Ge$_9$Sn$_2$Si (Cm, #8), uniaxial [001] strain of -0.75% | GFN1-xTB (tight binding) | volume 25 Å³/atom
cubic perovskite NbSrO$_3$ (Pm$\bar{3}$m, #221) | revTPSS | volume 13 Å³/atom [experimental value: NbSrO3 (Pnma): volume 13.07 Å³/atom (diffraction)]
ZrHfSn$_2$O$_6$ (P4mm, #99) | SevenNet-0 (machine-learned potential) | volume 15 Å³/atom
InGaAsSb (R3m), +3% biaxial strain in the (10-10) plane | PBEsol | volume 30 Å³/atom
Mg$_3$Li$_2$F$_8$ (R$\bar{3}$m, #166) | rev-vdW-DF2 | volume 11 Å³/atom
BiAsSe$_4$ (I4$_1$/a, #88) | PBEsol | volume 26 Å³/atom
HgCd$_5$S$_5$Se (P31m, #157) | PBEsol | volume 25 Å³/atom
ordered Ta$_{0.4}$Nb$_{0.6}$As (R$\bar{3}$m, #166) | r²SCAN | volume 18 Å³/atom